DFT results

Task: estimate the HSE06 result for orthorhombic GaAl2N3 (Imm2).
Answer: calculated E_g^dir 4.606 eV and median optical transition energy 9.789 eV
Measurements on GaAl2N3 (alloy, P63mc) find a band gap of 4.87 eV (film, optical transmittance and reflectance).

Task: estimate the PBEsol+DMFT result for Cu2TiS3 (Cc).
Answer: largest local d moment surviving at long times in the paramagnet 0.014 μ_B and maximum equal-time d-shell moment 1.491 μ_B

Q: What does r2SCAN give for Hf2CTe (P63/mmc)?
A: The E_form is -0.99 eV per atom.

Q: What does PET-OMat-S (machine-learned potential) give for tetragonal MgGeP2 (I-42d) (+3% biaxial strain parallel to (001), zero out-of-plane strain)?
A: The energy difference ΔE with respect to the unstrained lattice is 17.08 meV atom⁻¹ and the mean in-plane stress σ_∥ (positive = tensile) is 3.793 GPa.

Task: estimate the LDA result for CH3N3O2S (P-1) (+3% uniaxial strain along [001]).
Answer: harmonic mean of the directional hole effective masses 5.257 m_0

Q: What does PET-OMAD-S (machine-learned potential) give for rhombohedral W2GaC (R3m) (remark: without LO-TO splitting)?
A: The ω_max(Γ) is 698 cm-1.

Task: estimate the PBEsol result for ThSi2-type YSi2 (I4_1/amd).
Answer: volume 18.7 Å³ per atom
In the lab, YSi2 (P6/mmm) shows a volume of 17.53 Å³/atom (diffraction).

Task: estimate the MACE-MPA-0 (machine-learned potential) result for orthorhombic PdTe5 (Cmmm).
Answer: E_form -0.15 eV per atom

Task: estimate the rVV10 result for MgMn2O8 (P-3m1).
Answer: volume 13.7 Å³ per atom

Task: estimate the r2SCAN result for AuPd2In2 (I4mm).
Answer: E_form -0.28 eV per atom

Task: estimate the LAK result for orthorhombic Hf3NbCN3 (Amm2).
Answer: DOS within ~0.2 eV of E_F 0.291 states/eV per atom

Task: estimate the rSCAN result for trigonal Mo2Ta2S5Te3 (P3m1) (remark: doubtful: it includes the strain energy of another functional's geometry).
Answer: E_form -0.78 eV per atom